DFT results

Cs<sub>3</sub>PdBi (#63)
functional: r2SCAN+rVV10
formation energy: -0.3 eV/atom

CaNi<sub>3</sub>O<sub>6</sub> (#63)
functional: r2SCAN+rVV10
magnetic moment per atom: 0.0 μB per atom

TaWRe (#65)
functional: DFT-r2SCAN
bulk elastic modulus: 304 GPa

GdRu2Ge2 (I4/mmm)
functional: DFT-r2SCAN
magnetic moment per atom: 1.4 μB per atom
measured: saturation moment per atom = 1.4 μB (in a saturating field, 2 K, vibrating-sample magnetometry)

Ba<sub>2</sub>CoSb<sub>2</sub> (#72)
functional: r2SCAN+rVV10
magnetic moment per atom: 0.0 μB per atom

HfMoO<sub>4</sub>(SeO<sub>3</sub>) (#143)
functional: r2SCAN+D4
volumetric mass density: 4.44 g/cm^3
E<sub>compound</sub> − E<sub>competing</sub> phases: 38 meV atom⁻¹

Mg<sub>2</sub>SiS<sub>4</sub> (#82)
functional: DFT-r2SCAN
volumetric mass density: 2.18 g/cm^3
E<sub>compound</sub> − E<sub>competing</sub> phases: 94 meV atom⁻¹
cohesive energy per atom: 4.08 eV/atom

antifluorite Ca<sub>2</sub>Sn, temperature: 300, doping: 20
functional: r2SCAN's bands with HSE06's correction to the gap (with spin-orbit coupling)
theoretical CBM − VBM energy difference with spin-orbit interaction (negative for overlap): 0.95 eV

BaPbCo<sub>2</sub>O<sub>6</sub> (#149)
functional: r2SCAN+U
volumetric mass density: 6.29 g/cm^3

InBF4 (I41/amd)
functional: r2SCAN+rVV10
cell volume per atom: 16 Å^3/atom
measured: InBF4 (Pnma): volume = 16.09 Å³/atom (diffraction)

Ti<sub>4</sub>C<sub>2</sub>N (#12), ion: Cu, by: interstitial
functional: the learned potential PET-MAD (on structures that it relaxed and DFT didn't)
migration energy of interstitial copper from a machine-learned potential: 1.30 eV
ML-potential 3D percolation barrier for interstitial Cu migration: 5.65 eV

Cu2ZnGa2S5 (C2)
functional: DFT-r2SCAN
theoretical electronic band gap: 1.3 eV

Rb<sub>2</sub>MoF<sub>6</sub> (#164), element: Mo
functional: r2SCAN+U+V
mean r2SCAN linear-response U: 2.93 eV
mean linear-response V (metal–ligand, r2SCAN): 1.80 eV

MnSeI (#59)
functional: r2SCAN+rVV10
formation energy: -0.7 eV/atom

RhBi<sub>3</sub> (#62)
functional: DFT-r2SCAN
formation energy: -0.1 eV/atom

RbSbS<sub>2</sub> (#15)
functional: DFT-PBE
cell volume per atom: 35 Å^3/atom
measured: RbSbS2 (P1): volume = 29.52 Å³/atom (diffraction)

CoVO<sub>3</sub>F (#7)
functional: r2SCAN+U
theoretical lowest direct bandgap: 2.21 eV

KF<sub>3</sub> (#166)
functional: DFT-r2SCAN
volumetric mass density: 1.87 g/cm^3
cohesive energy per atom: 2.39 eV/atom

LaHfSbO<sub>6</sub> (#149)
functional: DFT-HSE06
formation energy: -2.8 eV/atom

La<sub>3</sub>AcN<sub>2</sub>Te<sub>3</sub> (#8)
functional: r2SCANh
formation energy: -1.9 eV/atom

LuFe<sub>4</sub>B (#191)
functional: DFT-r2SCAN
formation energy: -0.2 eV/atom

Ta7Ni6 (R-3m)
functional: DFT-r2SCAN
cell volume per atom: 14 Å^3/atom

CoF<sub>4</sub> (#217)
functional: DFT-r2SCAN
formation energy: -1.8 eV/atom

RbSr<sub>2</sub>ReO<sub>6</sub> (#2)
functional: DFT-r2SCAN
formation energy: -2.4 eV/atom

Re<sub>3</sub>MnRu (#12)
functional: DFT-r2SCAN
magnetic moment per atom: 0.0 μB per atom

Mg<sub>3</sub>CoNi<sub>2</sub> (#227)
functional: DFT-r2SCAN
theoretical electronic band gap: 0.0 eV

LaBr<sub>3</sub> (#148)
functional: r2SCAN+D4
volumetric mass density: 3.84 g/cm^3
E<sub>compound</sub> − E<sub>competing</sub> phases: 97 meV atom⁻¹
measured: LaBr3 (hexagonal, P63/m): density = 5.1 g/cm³ (298 K)

BaZnBr<sub>4</sub> (#88)
functional: r2SCAN+rVV10
magnetic moment per atom: 0.0 μB per atom

LuHS<sub>2</sub> (#11)
functional: DFT-HSE06
theoretical electronic band gap: 2.8 eV

CaPdPo (#216)
functional: DFT-HSE06
theoretical electronic band gap: 0.0 eV

Li<sub>13</sub>Cr<sub>5</sub>O<sub>18</sub> (#5)
functional: r2SCAN+U+rVV10
highest magnetic moment on any atom: 1.68 μB
spontaneous magnetization: 0.00 T
magnetic energy difference ΔE = E<sub>other</sub> − E<sub>FM</sub> (lowest-energy other order): -6 meV per magnetic atom

LaPtGe (#194)
functional: DFT-r2SCAN
volumetric mass density: 9.76 g/cm^3
E<sub>compound</sub> − E<sub>competing</sub> phases: 34 meV atom⁻¹
cohesive energy per atom: 5.67 eV/atom
DOS at E<sub>F</sub>: 1.01 per eV per atom